CaPt (space group Pnma); r²SCAN; net magnetic moment 0.00 μB per atom
CuNbO3 (space group C2/m); r²SCAN; calculated band gap 1.23 eV [experiment: band gap 2.0 eV]
SrBiO2Cl (space group Cmcm); G0W0 from r2SCAN (with r2SCAN's spin-orbit coupling added); calculated least direct gap by G0W0 with spin-orbit coupling 5.02 eV; calculated excess of the least direct gap over the band gap by G0W0 with spin-orbit coupling 0.06 eV
brown-phase BaLa2CuO5; a test of r2SCAN's magnetic order (no splitting calculated); mean altermagnetic splitting in HSE06 0.000 eV
Li5OI3 (space group P4/mmm); PBE; energy above competing phases 40 meV/atom
CsFeMo2O8 (space group P-3m1); r2SCAN+U; formation energy -1.99 eV per atom
K2Ti6O12S (space group C2/m); r2SCAN+rVV10; net magnetic moment 0.00 μB per atom
La2Mn2O3S2 (space group I4/mmm), start: HSE06; spin-polarised G0W0 from HSE06; margin from the conduction edge up to the lowest empty d level by G0W0 from HSE06 0.00 eV
CsAgBr3 (space group P6_3/mmc); r²SCAN; volume 32.3 Å³ per atom
half-Heusler LiMgAs; PBE; net magnetic moment 0.00 μB per atom
MnSO4 (space group Cmcm); r2SCAN+U; volume 11.7 Å³ per atom [experiment: volume 12.09 Å³/atom (diffraction)]
Rb2Cu2ZrS4 (space group P42/mcm); r²SCAN; density 3.91 g/cm³; energy above competing phases 50 meV/atom; cohesive energy 4.22 eV/atom